First-principles data

[r2SCAN with spin–orbit coupling] trigonal tellurium (P3121, no. 152): E_g (r2SCAN+SOC) = 0.14 eV [expt.: band gap = 0.33 eV (298 K)]
[r2SCAN with spin–orbit coupling] C13H9Cu2IN4 (P21/m, no. 11): E_g (r2SCAN+SOC) = 1.38 eV
[r2SCAN with spin–orbit coupling] LaCuSnSe3 (lanthanum copper tin selenide) (Cmcm, no. 63): E_g (r2SCAN+SOC) = 1.36 eV
[r2SCAN with spin–orbit coupling] Ca2AsN3 (Cmce, no. 64): E_g (r2SCAN+SOC) = 3.19 eV
[r2SCAN with spin–orbit coupling] ZnInGaSe2S2 (C2, no. 5): E_g (r2SCAN+SOC) = 1.95 eV
[r2SCAN with spin–orbit coupling] Tl2Rh2SnS6 (P-31m): E_g (r2SCAN+SOC) = 0.65 eV
[r2SCAN with spin–orbit coupling] GaSbTe3 (P21/m): E_g (r2SCAN+SOC) = 0.19 eV
[r2SCAN with spin–orbit coupling] Cs2CuNbS4 (Fddd): E_g (r2SCAN+SOC) = 2.18 eV
[r2SCAN with spin–orbit coupling] BaCO3 (R3m): E_g (r2SCAN+SOC) = 5.21 eV
[r2SCAN with spin–orbit coupling] Ca3PbCl8 (calcium lead chloride) (R-3m, no. 166): E_g (r2SCAN+SOC) = 3.88 eV
[r2SCAN with spin–orbit coupling] YAcO2S (P4mm, no. 99): E_g (r2SCAN+SOC) = 3.64 eV
[r2SCAN with spin–orbit coupling] SrHCl3 (P21/c, no. 14): E_g (r2SCAN+SOC) = 6.19 eV
[r2SCAN with spin–orbit coupling] calcium magnesium silicide (F-43m, no. 216): E_g (r2SCAN+SOC) = 0.90 eV [expt.: CaMgSi (Pnma): band gap = 0.26 eV (photoemission)]
[r2SCAN with spin–orbit coupling] Fr2SiP2 (Ibam, no. 72): E_g (r2SCAN+SOC) = 1.45 eV
[r2SCAN with spin–orbit coupling] calcium tellurate (P21/c, no. 14): E_g (r2SCAN+SOC) = 2.41 eV
[r2SCAN with spin–orbit coupling] HgTeCl (C2/m): E_g (r2SCAN+SOC) = 0.84 eV
[r2SCAN with spin–orbit coupling] MgGa2TeSe6 (C2/c, no. 15): E_g (r2SCAN+SOC) = 0.98 eV
[r2SCAN with spin–orbit coupling] C6H5Cl3Se (P-1, no. 2): E_g (r2SCAN+SOC) = 2.36 eV
[r2SCAN with spin–orbit coupling] Na2LiP (sodium lithium phosphide) (P63/mmc, no. 194): E_g (r2SCAN+SOC) = 1.37 eV
[r2SCAN with spin–orbit coupling] lanthanum borate (P-1, no. 2): E_g (r2SCAN+SOC) = 5.31 eV
[r2SCAN with spin–orbit coupling] Cs3VO2(SO4)2 (P2/c, no. 13): E_g (r2SCAN+SOC) = 3.46 eV
[r2SCAN with spin–orbit coupling] orthorhombic Ga2Se3 (Imm2): E_g (r2SCAN+SOC) = 1.10 eV [expt.: Ga2Se3 (β, Cc): band gap = 1.96 eV (300 K, indirect, electroabsorption)]
[r2SCAN with spin–orbit coupling] C7H9Cl4Hg2NO (P-1): E_g (r2SCAN+SOC) = 3.28 eV
[r2SCAN with spin–orbit coupling] C8H12O8Si (P-421c): E_g (r2SCAN+SOC) = 5.16 eV